At the r2SCAN+rVV10 level, NaNiF3 (Cmcm) shows a formation energy of -2.59 eV/atom.

At the r2SCAN+D4 level, C₂N₂S₂ (thiocyanogen) (C2) shows a ρ_calc of 1.70 g/cm3 and an energy above the lowest-energy combination of other phases of 562 meV atom⁻¹.

According to GGA-PBE, Cu2O(SO4) (C2/m) has a magnetic moment per atom of 0.00 Bohr magnetons per atom. When CuS0.5O2.5 (alloy, C2/m) is measured, the saturation moment per atom is 0.0575 μB (along b, 1.5 K, neutron diffraction).

At the HSE level, In₅RbS₈ (C2/m) shows a calculated E_gap of 2.40 eV.

According to r²SCAN, EuYbGa4 (P-6m2) has a magnetic moment per atom of 0.00 Bohr magnetons per atom.

According to r²SCAN, IrRh₂Ti₃As₃ (P3m1) has a formation energy of -1.00 eV/atom.

At the r²SCAN level, Co₂Li₈O₇ (P3̄1m) (spin-unpolarized) shows an average volume per atom of 8.7 A^3/atom.

According to HSE, HBO (I4₁md) has a calculated E_gap of 9.51 eV.

According to r²SCAN, Ni₂VTaB₆ (Amm2) has a ρ_calc of 7.82 g/cm3, an atomisation energy per atom of 6.25 eV/atom and a density of states at the Fermi level of 0.26 per eV per atom.

According to r²SCAN, BaPa2VN5 (Immm) has an average volume per atom of 14.4 A^3/atom.

According to r²SCAN, BeIr₄Fe₃ (P3̄m1) (remark: the magnetic order is undecided) has a magnetic moment per atom of 0.00 Bohr magnetons per atom.

At the HSE level, FeRbTe₂ (I4̄m2) shows a magnetic moment per atom of 0.00 Bohr magnetons per atom.

At the r2SCAN+U level, WMnCuCl₆ (P3) shows a calculated E_gap of 3.19 eV.

According to HSE, IrLiCs₂F₆ (Fm3̄m) has a calculated direct gap E_g^dir of 4.41 eV.

According to r²SCAN, Ni₃CrB₄ (Cmc2₁) has an average volume per atom of 8.1 A^3/atom.

According to r²SCAN, Pd₂GdSi (Pnma) has a largest atomic magnetic moment of 7.08 μ_B, a spontaneous magnetization of 1.18 T, a spin polarization ratio at the Fermi energy (absolute value) of 23 % and an energy advantage of parallel spin alignment over the best alternative arrangement of 5 meV per magnetic atom.

According to r²SCAN, Zr2V3Ga (P63/mmc) has an average volume per atom of 17.2 A^3/atom.

According to r2SCAN+U+rVV10, Na3CrCl5 (Cmmm) has a ρ_calc of 2.33 g/cm3 and an energy above the lowest-energy combination of other phases of 98 meV atom⁻¹.

According to GGA-PBE, Ga₅Pd₁₃ (C2/m) has a formation energy of -0.55 eV/atom.

At the PBEsol+DMFT at 600 K, paramagnetic level, inverse spinel nickel manganite (Imma) (double counting: following, kelvin: 600) shows a band gap of the paramagnetic state from DMFT of 2.5 eV, a largest screened local moment along one axis from paramagnetic DMFT of 4.8 μ_B and a largest instantaneous local magnetic moment along one axis from DMFT of 4.81 μ_B.

According to r2SCAN+U, TcFe₂MnO₆ (Pc) has a formation energy of -1.75 eV/atom.

According to r2SCAN+rVV10, Ca₃PBr₃ (Pm3̄m) has a magnetic moment per atom of 0.00 Bohr magnetons per atom.

According to r2SCAN+rVV10, UO2(SeO3) (P21/m) has a ρ_calc of 6.36 g/cm3, an energy above the lowest-energy combination of other phases of -28 meV atom⁻¹ and an atomisation energy per atom of 5.51 eV/atom.

According to r2SCAN, at 300 K with vibrations, double perovskite ScNaCs₂F₆ has a phonon-corrected volume V at 300 K from the r2SCAN meta-GGA of 17.70 A^3/atom.

According to r²SCAN, FeCuBaSe₃ (Ama2) has a ρ_calc of 5.45 g/cm3, an energy above the lowest-energy combination of other phases of 5 meV atom⁻¹ and an atomisation energy per atom of 4.06 eV/atom.

At the r2SCAN+U level, Ru₂MnO₆ (P3̄1m) shows a largest atomic magnetic moment of 3.83 μ_B, a spontaneous magnetization of 0.12 T and a spin polarization ratio at the Fermi energy (absolute value) of 100 %.

According to r2SCAN+rVV10, Ga₃CuAs₂Te₂ (P4̄m2) has a formation energy of -0.36 eV/atom.

According to r²SCAN, TiCaN₂ (P2/c) has a formation energy of -1.61 eV/atom.

At the HSE level, BaCs₂Ge₄ (I4/mcm) shows a calculated direct gap E_g^dir of 0.23 eV.

According to r2SCAN+D4, NO3Cl (P212121) has a magnetic moment per atom of 0.00 Bohr magnetons per atom.

At the PBEsol+DMFT at 600 K with a fixed double counting level, LiCo3S4 (I-42m) (double counting: fixed, kelvin: 600) shows a magnetic-ion contribution to the states at the poorer edge of the DMFT gap (0 if there is no gap or a wide band sets it) of 0.0 % and a site-averaged persistent magnetic moment μ_Co in DMFT of 1.0 μ_B.

According to HSEsol, TiNa₄Se₄ (P4̄2₁c) has a calculated direct gap E_g^dir of 2.82 eV and a ρ_calc of 3.30 g/cm3.